Crystal; Symmetry; System; experiment; Method; Volume per atom [Å³/atom]
TiPd; P4/nmm; -; TiPd (Pm-3m): volume = 16.08 Å³/atom (diffraction); r²SCAN; 15.7
YTiAl; P4/nmm; -; -; GGA-PBEsol; 22.0
CaBeSi2As4; I-4; -; -; r2SCAN+rVV10; 22.7
monoclinic B3AlN3As; Cm, monoclinic; -; -; GGA-PBEsol; 8.7
In2Sb; P63/mmc; -; -; TM; 25.7
tetragonal SrGa2Bi; P4/mmm, tetragonal; -; -; LAK; 28.2
hexagonal Mg4IrAuSn2; P-6m2, hexagonal; -; -; rVV10; 20.9
cubic TiPdNiGa; F-43m, cubic; -; -; OFR2; 13.6
rhombohedral graphite (carbon); -; -; volume = 8.74 Å³/atom (diffraction); LDA; 8.6
Al2PtPd; P4/mmm; -; -; GGA-PBEsol; 14.2
tetragonal RbNaSe; P4/nmm, tetragonal; -; -; GGA-PBEsol; 30.4
orthorhombic BaSr2CaSe4; Cmmm, orthorhombic; (010) in-plane biaxial strain of -1.5%; -; r²SCAN; 30.3
rhombohedral NiPt2Ag3Bi6; R-3, rhombohedral; -; -; r2SCAN+rVV10; 23.5
trigonal MgCd3Te4; P3m1, trigonal; -; -; optB86b-vdW; 34.9
hexagonal Ti2AgCuAl2; P-6m2, hexagonal; -; -; MACE-MPA-0 (machine-learned potential); 15.7
NaMgAsO4; I-4; at 20 GPa; -; optB88-vdW; 11.0
tetragonal manganese selenide (MnSe); I-4m2, tetragonal; -; MnSe (P63mc): volume = 24.70 Å³/atom (diffraction); LDA; 22.5
tetragonal VRu2Zn; P4/mmm, tetragonal; -; -; MS-B86bl; 13.3
orthorhombic zinc germanate (Zn2GeO4); Pbam, orthorhombic; -; Zn2GeO4 (R-3): volume = 13.41 Å³/atom (diffraction); r²SCAN; 9.8
rhombohedral NaRhTe2; R-3m, rhombohedral; -; -; HISS; 25.2
trigonal YAgSe2; P3m1, trigonal; -; -; PET-OMAD-S (machine-learned potential); 25.3
rhombohedral ScY2AlN4; R-3m, rhombohedral; -; -; OFR2; 12.1
orthorhombic Na3Ta2NbO9; Cmmm, orthorhombic; -; -; r2SCANh; 12.2
trigonal Li4Se3S; P3m1, trigonal; -; -; GGA-PBEsol; 18.0
tetragonal MgCu2SiTe4; I-42m, tetragonal; -; -; GGA-PBEsol; 27.2
rhombohedral Cu2TeBr6; R-3, rhombohedral; -; -; rev-vdW-DF2; 28.5
orthorhombic BaZn; Cmcm, orthorhombic; -; -; GGA-PBEsol; 32.9
cubic SrLaCuIn; F-43m, cubic; -; -; PET-MAD-S 1.6 (machine-learned potential); 28.5
hexagonal ZrNiSi; P-62m, hexagonal; -; -; MACE-MPA-0 (machine-learned potential); 15.1
In4Al3As2Sb5; R3m; +3% uniaxial strain along [0001]; -; GGA-PBEsol; 30.8
tetragonal KLi2CuO2; I4/mmm, tetragonal; -; -; GGA-PBEsol; 12.7
NiPd3In2; P-3m1; -; -; HISS; 15.8